hybrid DFT (HSE06) gives LuH2O2Cl (P21/m) a lattice constant a of 6.239 Å, a lattice constant b of 3.516 Å and a lattice constant c of 6.617 Å. Experimentally, LuH2O2Cl (P21/m) has a = 6.184, b = 3.513, c = 6.551 Å (single crystal, 140 K, single-crystal X-ray diffraction, on the paper's own axes).
DFT (r2SCAN) gives AgAu4 (C2/m) a lattice constant a of 9.160 Å, a lattice constant b of 4.141 Å and a lattice constant c of 6.478 Å.
DFT (r2SCAN) gives Ag substituting for Nb in WC-type NbN (P-6m2) (1 in 27) a lattice constant a of 2.961 Å, a lattice constant c of 2.870 Å, a mean distance from the doped site to its 6 nearest neighbours of 2.392 Å and a change in volume per atom of 0.371 %.
DFT (r2SCAN) gives the Cu_Ag defect in SnAgY2 (P4/mmm) (1 of 8 replaced) a lattice constant a of 5.012 Å, a lattice constant c of 4.003 Å, a mean distance from the doped site to its 14 nearest neighbours of 3.399 Å and a change in volume per atom of -0.618 %.
DFT (r2SCAN) predicts that the Sn_Sb defect (site 3 of 3) in Ga7As2Sb5 (I-4m2) (1 of 10 replaced) has a lattice constant a of 4.227 Å, a lattice constant c of 42.35 Å, a mean distance from the doped site to its 4 nearest neighbours of 2.622 Å and a change in volume per atom of 0.033 %.
DFT (r2SCAN) gives Cd substituting for Cu (site 1 of 3) in Pt3Cu5 (Cmmm) (1 in 20) a lattice constant a of 7.150 Å, a lattice constant b of 7.679 Å, a lattice constant c of 3.855 Å, a mean distance from the doped site to its 12 nearest neighbours of 2.718 Å and a change in volume per atom of 1.579 %.
DFT (r2SCAN) gives the Sc_Sr defect in OsSr2O6 (P-3) (1 of 6 replaced) a lattice constant a of 5.482 Å, a lattice constant c of 4.388 Å, a mean distance from the doped site to its 12 nearest neighbours of 2.748 Å and a change in volume per atom of -0.207 %.
DFT (PBEsol) gives NiCo2Fe (P4/mmm) a lattice constant a of 3.478 Å and a lattice constant c of 3.496 Å.
DFT (r2SCAN) gives CaSrSi (F-43m) a lattice constant a of 7.407 Å.
DFT (r2SCAN) gives Ta2Zr (P63/mmc) a lattice constant a of 5.573 Å and a lattice constant c of 8.946 Å.
DFT (r2SCAN) gives the In_Ge defect in Ag2BeGeS4 (I-4) (1 of 4 replaced) a lattice constant a of 5.674 Å, a lattice constant c of 9.982 Å, a mean distance from the doped site to its 4 nearest neighbours of 2.450 Å and a change in volume per atom of 1.651 %.
DFT (r2SCAN) gives Pb2Zr6O (P4/mnc) a lattice constant a of 6.166 Å and a lattice constant c of 9.718 Å.